DFT results

crystal; space group; case; lab value; theory; remark; result
ordered BaZr0.5Ti0.5O3; Fm-3m; -2% biaxial strain parallel to (001); -; r²SCAN; -; V/N 13.4 Å³/atom
indium; R-3m; -; -; GGA-PBEsol; doubtful; average band velocity magnitude at EF 11.32 10⁵ m/s
Sr3Hf2SnO9; P-3m1; +1.6% biaxial strain parallel to (0001); -; GGA-PBEsol; -; V/N 13.9 Å³/atom
L12 Fe3Pd; Pm-3m; -; a = 3.818 Å (diffraction); GGA-PBEsol; -; "density ρ 9.207 g/cc; average nearest-neighbour interatomic distance 2.595 angstrom; a 3.669 angstrom; mean bond length between the Pd site and its 12 nearest neighbours 2.595 angstrom"
RhIrO4; Cmmm; +3.38% shear strain between [100] and [001]; -; r²SCAN; -; "density of states within about 0.2 eV of the Fermi energy 0.516 states/eV per atom; energy relative to the unstrained structure 4.676 meV atom⁻¹; shear stress τ 4.180 GPa"
fluorite iridium oxide; Fm-3m; -; -; r²SCAN+D3(BJ); -; "density of states within about 0.2 eV of the Fermi energy 0.456 states/eV per atom; average band velocity magnitude at EF 4.683 10⁵ m/s; E − E_rutile 460.4 meV atom⁻¹"
Mn3Co3Si2; P-4m2; -; -; LDA; -; "density of states within about 0.2 eV of the Fermi energy 1.013 states/eV per atom; spin polarization near EF -32.00 %; largest single-site spin moment (m_max) 2.517 Bohr magnetons"
Ge7Si5; Cm; -3.6% biaxial strain parallel to (001); -; GGA-PBEsol; -; "longest Ge–neighbour distance in the first coordination sphere 2.444 angstrom; relative change in the (001) interplanar spacing 2.478 %"
CsLaCl4; R-3m; under 3 GPa pressure; -; SevenNet-0 (machine-learned potential); -; V/N 31.1 Å³/atom
HfSiC2; P3m1; -; -; r²SCAN; doubtful: it includes the strain energy of another functional's geometry; ΔHf -0.25 eV atom⁻¹
FeScO3; R32; -; FeScO3 (R3c): ordered moment = 3.71 μB (for Fe, 5 K, neutron powder diffraction); PBEsol+U; -; largest single-site spin moment (m_max) 4.218 Bohr magnetons
LaAl2Ge2; P-3m1; -; -; GGA-PBE; -; density of states within about 0.2 eV of the Fermi energy 0.353 states/eV per atom